Simulation summary

At the HSE06+D3(BJ) level, Ga6Se5S (space group P3m1, #156) shows an elastic stiffness constant C13 of 13.28 GPa, an elastic stiffness constant C33 of 45.51 GPa, an elastic stiffness constant C44 of 13.32 GPa and a Hill-averaged Poisson ratio of 0.238.
According to BEEF-vdW, NiNbTe (space group P3m1, #156) has an elastic stiffness constant C13 of 89.76 GPa, an elastic stiffness constant C33 of 92.55 GPa, an elastic stiffness constant C44 of 33.59 GPa, a Hill-averaged Poisson ratio of 0.372, a polycrystalline P-wave velocity of 4.097 km s⁻¹ and a transverse wave speed cT in a polycrystalline solid of 1.849 km s⁻¹.
According to GGA-PBEsol, HfIn2Zn (space group I-4m2, #119) has an elastic stiffness constant C13 of 56.66 GPa, an elastic stiffness constant C33 of 142.4 GPa, an elastic stiffness constant C44 of 45.48 GPa, a Hill-averaged Poisson ratio of 0.291, a polycrystalline P-wave velocity of 3.924 km s⁻¹ and a transverse wave speed cT in a polycrystalline solid of 2.130 km s⁻¹.
At the HSE06 level, PdAuAgCu (space group P4mm) shows an elastic stiffness constant C13 of 123.6 GPa, an elastic stiffness constant C33 of 141.6 GPa, an elastic stiffness constant C44 of 65.03 GPa, a Hill-averaged Poisson ratio of 0.373, a polycrystalline P-wave velocity of 3.739 km s⁻¹ and a transverse wave speed cT in a polycrystalline solid of 1.681 km s⁻¹.
According to GGA-PBEsol, OsGaTl (space group I4mm, #107) has an elastic stiffness constant C13 of 59.56 GPa, an elastic stiffness constant C33 of 139.0 GPa, an elastic stiffness constant C44 of 58.14 GPa, a Hill-averaged Poisson ratio of 0.281, a polycrystalline P-wave velocity of 3.532 km s⁻¹ and a transverse wave speed cT in a polycrystalline solid of 1.950 km s⁻¹.
At the GGA-PBEsol level, Sr2SiO4 (space group I4/mmm, #139) shows an elastic stiffness constant C13 of 88.87 GPa, an elastic stiffness constant C33 of 254.0 GPa, an elastic stiffness constant C44 of 75.01 GPa, a Hill-averaged Poisson ratio of 0.247, a polycrystalline P-wave velocity of 6.890 km s⁻¹ and a transverse wave speed cT in a polycrystalline solid of 3.992 km s⁻¹.
According to HISS+SOC, AgHg2GaS4 (space group I-42m) has an elastic stiffness constant C13 of 59.53 GPa, an elastic stiffness constant C33 of 81.71 GPa, an elastic stiffness constant C44 of 30.45 GPa, a Hill-averaged Poisson ratio of 0.356, a polycrystalline P-wave velocity of 3.924 km s⁻¹ and a transverse wave speed cT in a polycrystalline solid of 1.857 km s⁻¹.
At the optPBE-vdW level, HgPbSe (space group P3m1, #156) (remark: doubtful: it relaxed to a cell whose proportions differ from the given one's by over 8%) shows an elastic stiffness constant C13 of 12.74 GPa, an elastic stiffness constant C33 of 14.13 GPa, an elastic stiffness constant C44 of 7.66 GPa, a Hill-averaged Poisson ratio of 0.321, a polycrystalline P-wave velocity of 1.781 km s⁻¹ and a transverse wave speed cT in a polycrystalline solid of 0.915 km s⁻¹.
At the GGA-PBEsol level, Al3PAs2 (space group P63mc) shows an elastic stiffness constant C13 of 38.99 GPa, an elastic stiffness constant C33 of 155.6 GPa, an elastic stiffness constant C44 of 32.54 GPa, a Hill-averaged Poisson ratio of 0.278, an estimated Vickers hardness (empirical correlation) of 6.055 GPa and a polycrystalline P-wave velocity of 6.292 km s⁻¹.
At the GGA-PBEsol level, Ga4GeO4 (space group I-4, #82) shows an elastic stiffness constant C13 of 69.88 GPa, an elastic stiffness constant C33 of 127.6 GPa, an elastic stiffness constant C44 of 49.88 GPa, a Hill-averaged Poisson ratio of 0.311, a polycrystalline P-wave velocity of 4.977 km s⁻¹ and a transverse wave speed cT in a polycrystalline solid of 2.605 km s⁻¹.
According to GGA-PBEsol, KCu3Se2 (space group P-3m1) has an elastic stiffness constant C13 of 13.55 GPa, an elastic stiffness constant C33 of 17.77 GPa, an elastic stiffness constant C44 of 16.33 GPa, a Hill-averaged Poisson ratio of 0.252, a polycrystalline P-wave velocity of 2.804 km s⁻¹ and a transverse wave speed cT in a polycrystalline solid of 1.614 km s⁻¹.
When SrCuSb (P63/mmc) is measured, the longitudinal speed of sound is 4.24 km/s (at room temperature, by ultrasonic pulses, on a polycrystal) and the transverse speed of sound is 2.5 km/s (polycrystal, 295 K, ultrasonic pulse). According to LDA, SrCuSb (space group P-6m2, #187) has an elastic stiffness constant C13 of 23.71 GPa, an elastic stiffness constant C33 of 91.69 GPa, an elastic stiffness constant C44 of 29.90 GPa, a Hill-averaged Poisson ratio of 0.249, a polycrystalline P-wave velocity of 4.233 km s⁻¹ and a transverse wave speed cT in a polycrystalline solid of 2.447 km s⁻¹.
At the LDA level, Ag2GaBS4 (space group I-4, #82) shows an elastic stiffness constant C13 of 82.33 GPa, an elastic stiffness constant C33 of 113.7 GPa, an elastic stiffness constant C44 of 23.85 GPa, a Hill-averaged Poisson ratio of 0.380, a polycrystalline P-wave velocity of 5.120 km s⁻¹ and a transverse wave speed cT in a polycrystalline solid of 2.253 km s⁻¹.
According to GGA-PBEsol, InAlWO6 (space group P-31c, #163) has an elastic stiffness constant C13 of 111.8 GPa, an elastic stiffness constant C33 of 221.5 GPa, an elastic stiffness constant C44 of 72.82 GPa, a Hill-averaged Poisson ratio of 0.297, a polycrystalline P-wave velocity of 6.362 km s⁻¹ and a transverse wave speed cT in a polycrystalline solid of 3.420 km s⁻¹.
At the GGA-PBEsol level, SrMg2S3 (space group P-3m1, #164) shows an elastic stiffness constant C13 of 41.51 GPa, an elastic stiffness constant C33 of 127.0 GPa, an elastic stiffness constant C44 of 45.87 GPa, a Hill-averaged Poisson ratio of 0.248, a polycrystalline P-wave velocity of 6.213 km s⁻¹ and a transverse wave speed cT in a polycrystalline solid of 3.598 km s⁻¹.
According to GGA-PBEsol, ZrIn2Ga (space group I4/mmm, #139) has an elastic stiffness constant C13 of 46.70 GPa, an elastic stiffness constant C33 of 172.3 GPa, an elastic stiffness constant C44 of 65.95 GPa, a Hill-averaged Poisson ratio of 0.228, a polycrystalline P-wave velocity of 4.730 km s⁻¹ and a transverse wave speed cT in a polycrystalline solid of 2.807 km s⁻¹.
At the HISS level, K2GaH5 (space group P4/mmm, #123) shows an elastic stiffness constant C13 of 11.62 GPa, an elastic stiffness constant C33 of 62.99 GPa, an elastic stiffness constant C44 of 15.60 GPa, a Hill-averaged Poisson ratio of 0.216, a polycrystalline P-wave velocity of 4.485 km s⁻¹ and a transverse wave speed cT in a polycrystalline solid of 2.700 km s⁻¹.
At the HSEsol level, CsScTe2 (space group P63/mmc, #194) shows an elastic stiffness constant C13 of 20.84 GPa, an elastic stiffness constant C33 of 67.34 GPa, an elastic stiffness constant C44 of 21.81 GPa, a Hill-averaged Poisson ratio of 0.254, a polycrystalline P-wave velocity of 3.393 km s⁻¹ and a transverse wave speed cT in a polycrystalline solid of 1.948 km s⁻¹.
According to HSE06, Ag2PbSnCl6 (space group R3, #146) has an elastic stiffness constant C13 of 9.92 GPa, an elastic stiffness constant C33 of 16.26 GPa, an elastic stiffness constant C44 of 3.43 GPa, a Hill-averaged Poisson ratio of 0.406, a polycrystalline P-wave velocity of 2.096 km s⁻¹ and a transverse wave speed cT in a polycrystalline solid of 0.835 km s⁻¹.
According to optB88-vdW, AuSiAs (space group R3m) has an elastic stiffness constant C13 of 29.31 GPa, an elastic stiffness constant C33 of 276.7 GPa, an elastic stiffness constant C44 of 13.15 GPa and a Hill-averaged Poisson ratio of 0.289.
According to GGA-PBEsol, CuGeAsTe (space group R3m) has an elastic stiffness constant C13 of 44.20 GPa, an elastic stiffness constant C33 of 108.4 GPa, an elastic stiffness constant C44 of 25.05 GPa, a Hill-averaged Poisson ratio of 0.367, a polycrystalline P-wave velocity of 3.923 km s⁻¹ and a transverse wave speed cT in a polycrystalline solid of 1.797 km s⁻¹.
According to rVV10, In3GaS4 (space group R3m) has an elastic stiffness constant C13 of 15.21 GPa, an elastic stiffness constant C33 of 39.49 GPa, an elastic stiffness constant C44 of 10.46 GPa and a Hill-averaged Poisson ratio of 0.276.
At the HSE06 level, Ti2SiSn (space group I-4m2) shows an elastic stiffness constant C13 of 51.99 GPa, an elastic stiffness constant C33 of 272.0 GPa, an elastic stiffness constant C44 of 54.60 GPa, a Hill-averaged Poisson ratio of 0.275, a polycrystalline P-wave velocity of 6.171 km s⁻¹ and a transverse wave speed cT in a polycrystalline solid of 3.437 km s⁻¹.
At the HSE06 level, BaCa2Mg (space group P4/mmm) shows an elastic stiffness constant C13 of 13.32 GPa, an elastic stiffness constant C33 of 26.39 GPa, an elastic stiffness constant C44 of 10.97 GPa, a Hill-averaged Poisson ratio of 0.260, a polycrystalline P-wave velocity of 3.424 km s⁻¹ and a transverse wave speed cT in a polycrystalline solid of 1.951 km s⁻¹.
At the GGA-PBEsol level, SrZn3 (space group R-3m, #166) shows an elastic stiffness constant C13 of 15.68 GPa, an elastic stiffness constant C33 of 75.39 GPa, an elastic stiffness constant C44 of 12.40 GPa, an intraband plasma frequency ωp (isotropic average) of 5.916 eV, an intraband plasma frequency ωp (E ∥ ab) of 6.759 eV and a Drude plasma energy ħω_p along the c axis of 3.694 eV.
At the GGA-PBEsol level, SrLa2TiO6 (space group R-3, #148) shows an elastic stiffness constant C13 of 41.15 GPa, an elastic stiffness constant C33 of 169.5 GPa, an elastic stiffness constant C44 of 35.24 GPa, a Hill-averaged Poisson ratio of 0.301, a polycrystalline P-wave velocity of 5.358 km s⁻¹ and a transverse wave speed cT in a polycrystalline solid of 2.858 km s⁻¹.
At the GGA-PBEsol level, Zr2VGa3 (space group R-3m, #166) shows an elastic stiffness constant C13 of 86.25 GPa, an elastic stiffness constant C33 of 262.1 GPa, an elastic stiffness constant C44 of 91.11 GPa, a largest atomic spin magnetic moment of 0.307 Bohr magnetons, a Hill-averaged Poisson ratio of 0.245 and a polycrystalline P-wave velocity of 5.776 km s⁻¹.
At the GGA-PBEsol level, InGa3Al3P7 (space group R3m, #160) shows an elastic stiffness constant C13 of 43.01 GPa, an elastic stiffness constant C33 of 164.0 GPa, an elastic stiffness constant C44 of 40.18 GPa, a Hill-averaged Poisson ratio of 0.266, an estimated Vickers hardness (empirical correlation) of 6.909 GPa and a polycrystalline P-wave velocity of 6.387 km s⁻¹.
At the GGA-PBEsol level, Be2Zn3STe4 (space group R3m, #160) shows an elastic stiffness constant C13 of 33.30 GPa, an elastic stiffness constant C33 of 118.4 GPa, an elastic stiffness constant C44 of 24.04 GPa, a Hill-averaged Poisson ratio of 0.317, a polycrystalline P-wave velocity of 4.102 km s⁻¹ and a transverse wave speed cT in a polycrystalline solid of 2.125 km s⁻¹.
According to GGA-PBEsol, Sr3STe2 (space group I4/mmm) has an elastic stiffness constant C13 of 12.30 GPa, an elastic stiffness constant C33 of 95.90 GPa, an elastic stiffness constant C44 of 17.23 GPa, a Hill-averaged Poisson ratio of 0.240, a polycrystalline P-wave velocity of 3.948 km s⁻¹ and a transverse wave speed cT in a polycrystalline solid of 2.310 km s⁻¹.
According to GGA-PBEsol, KAgTe (space group P63/mmc, #194) has an elastic stiffness constant C13 of 11.09 GPa, an elastic stiffness constant C33 of 23.00 GPa, an elastic stiffness constant C44 of 11.49 GPa, a Hill-averaged Poisson ratio of 0.257, a polycrystalline P-wave velocity of 3.140 km s⁻¹ and a transverse wave speed cT in a polycrystalline solid of 1.796 km s⁻¹.
At the HSE06 level, BaPdZn2 (space group R-3m, #166) shows an elastic stiffness constant C13 of 21.12 GPa, an elastic stiffness constant C33 of 65.31 GPa, an elastic stiffness constant C44 of 8.38 GPa, a Hill-averaged Poisson ratio of 0.361, a polycrystalline P-wave velocity of 3.249 km s⁻¹ and a transverse wave speed cT in a polycrystalline solid of 1.514 km s⁻¹.